First-principles data

When InGaAl2O6 [R3] (biaxial ε∥ = -3.6%, (0001) plane) is calculated with PBE+D3(BJ), the CBM effective mass is 0.33 mₑ.
When GeBi2Te4 [I-4m2] is calculated with GGA-PBE, the heat of formation is -0.1 eV atom⁻¹. When GeBi2Te4 (R-3m) is measured, the formation enthalpy is -114 kJ/mol, or -0.169 eV/atom.
We ran GGA-PBEsol on PbZnTe2 [P-4m2] and found that its cell volume per atom is 36 Å3/atom.
When PtFe [Pm-3m] is calculated with BLYP (remark: not the ground state), the cell volume per atom is 15 Å3/atom. Measurements on PtFe (P4/mmm) find a volume of 13.80 Å³/atom (diffraction).
We ran GGA-PBE on SnSi2Ge3 [I-4m2] (biaxial ε∥ = -0.75%, (001) plane) and found that its minimum optical phonon frequency ω_min at the Γ point (imaginary modes negative) is 62.13 cm-1.
When GaAlAs2 [P3m1] is calculated with GGA-PBE (remark: doubtful), the εs is 14.
We ran PET-OMat-S (machine-learned potential) on PtAl [R-3m] and found that its heat of formation is -0.8 eV atom⁻¹. In experiments on PtAl (P213), the formation enthalpy is -199.9 kJ/mol, or -1.036 eV/atom (quoted from the de Boer and Pretorius compilations).
We ran PBEsol+SOC on WAl [P4/mmm] and found that its density of electronic states g(E) within roughly 0.2 eV on either side of the Fermi level is 0.566 states/eV per atom and its Fermi-surface average of vF is 7.259 10⁵ m/s.
When MgZn5O6 [P-3m1] (-2% uniaxial strain parallel to [11-20]) is calculated with WC, the CBM effective mass is 0.22 mₑ.
We ran MACE-MPA-0 (machine-learned potential) on Hf3N2 [R3m] (-0.75% biaxial strain in the (0001) plane) and found that its strain-induced change in total energy is 2.107 meV atom⁻¹ and its mean in-plane stress σ∥ (positive = tensile) is -3.285 GPa.
We ran GGA-PBEsol on gamma-silver sulfoiodide and found that its heat of formation is -0.1 eV atom⁻¹.
We ran GGA-PBEsol on CsLu2CAs [P4mm] (remark: doubtful) and found that its directionally averaged hole effective mass (harmonic mean) is 0.597 mₑ.
When AlIn5As6 [Cm] (-2% uniaxial strain parallel to [010]) is calculated with GGA-PBEsol, the a-axis length is 7.415 Å, the lattice parameter b is 12.49 Å, the unit-cell parameter c is 7.415 Å, the D_calc is 5.406 g/cm³, the mean nearest-neighbour (NN) spacing is 2.551 Å and the shortest As–neighbor distance in the first coordination shell is 2.465 Å.
When LiAgCSe3 [Cc] is calculated with MACE-MPA-0 (machine-learned potential), the minimum optical phonon frequency ω_min at the Γ point (imaginary modes negative) is 26.51 cm-1.
We ran r²SCAN on Cs4Si3Se3 [Fmm2] and found that its cell volume per atom is 38 Å3/atom.
We ran GGA-PBEsol on ScBN2 [P3m1] (keeping the AlBN2 lattice) and found that its directionally averaged hole effective mass (harmonic mean) is 0.968 mₑ.
When BaHfN2 [R3m] (-2.4% biaxial strain in the (0001) plane) is calculated with PET-MAD-S 1.6+D3(BJ) (machine-learned potential), the cell volume per atom is 19 Å3/atom.
When LuNi5 [P6/mmm] is calculated with MACE-MPA-0 (machine-learned potential), the cell volume per atom is 13 Å3/atom. In experiments on it, the volume is 13.39 Å³/atom (diffraction).
When wurtzite lithium chloride is calculated with optB86b-vdW, the cell volume per atom is 20 Å3/atom. Experimentally, LiCl (Fm-3m) has a volume of 17.00 Å³/atom (diffraction).
When AgCuAl [P3m1] (9 GPa) is calculated with EAM (force field), the minimum optical phonon frequency ω_min at the Γ point (imaginary modes negative) is 83.40 cm-1.
We ran GGA-PBE on RhCo2 [P-6m2] and found that its magnetic moment is 1.4 μB/atom.
We ran r²SCAN on MgSn3O4 [Cm] and found that its cell volume per atom is 17 Å3/atom.
When In2GaAsSb2 [Pmn2_1] (+1.2% uniaxial strain parallel to [100]) is calculated with GGA-PBEsol, the strain-induced change in total energy is 0.843 meV atom⁻¹ and the tension-positive uniaxial stress is 0.778 GPa.
When RuMn3O8 [Pm] is calculated with MS2 (remark: not the ground state), the magnetic moment is 0.7 μB/atom.
We ran r²SCAN on PdNiSi2 [Pmn2_1] and found that its D_calc is 6.840 g/cm³, its mean nearest-neighbour (NN) spacing is 2.339 Å, its a-axis length is 3.386 Å, its lattice parameter b is 5.387 Å, its unit-cell parameter c is 5.890 Å and its avg. NN distance at the Pd site (10 neighbors) is 2.588 Å.
When CdGe2I6 [P-3m1] is calculated with rev-vdW-DF2, the a-axis length is 4.244 Å, the unit-cell parameter c is 20.72 Å, the D_calc is 5.236 g/cm³, the mean nearest-neighbour (NN) spacing is 3.016 Å, the shortest Ge–neighbor distance in the first coordination shell is 3.019 Å and the distance from germanium to the furthest atom in its first coordination sphere is 3.021 Å.
We ran LAK on simple cubic arsenic and found that its density of electronic states g(E) within roughly 0.2 eV on either side of the Fermi level is 0.386 states/eV per atom and its Fermi-surface average of vF is 16.80 10⁵ m/s.
When In3GaPAs3 [Pmm2] (biaxial ε∥ = -2%, (001) plane) is calculated with GGA-PBEsol, the strain-induced change in total energy is 5.956 meV atom⁻¹ and the mean in-plane stress σ∥ (positive = tensile) is -1.828 GPa.
We ran GGA-PBE on wurtzite indium monoantimonide [P6_3mc] and found that its D_calc is 5.378 g/cm³, its mean nearest-neighbour (NN) spacing is 2.871 Å, its a-axis length is 4.681 Å, its unit-cell parameter c is 7.699 Å and its avg. NN distance at the In site (4 neighbors) is 2.873 Å. In the lab, InSb (P63mc) shows a = 4.571, c = 7.522 Å (nanostructure, X-ray diffraction). In the lab, InSb (cubic -43m, F-43m) shows a density of 5770 kg/m³.
We ran GGA-PBEsol on Pb2ZrTiO6 (lead zirconate titanate 50/50) [Pmm2] and found that its minimum optical phonon frequency ω_min at the Γ point (imaginary modes negative) is 16.12 cm-1.
We ran GGA-PBE on HfZr3O8 [Pmmm] and found that its D_calc is 6.168 g/cm³ and its mean nearest-neighbour (NN) spacing is 2.112 Å.
When GaAlP2 [Cm] (-0.75% uniaxial strain along [010]) is calculated with GGA-PBE, the distance from aluminum to the furthest atom in its first coordination sphere is 2.381 Å and the mean lateral strain ε_lat is 0.174 %.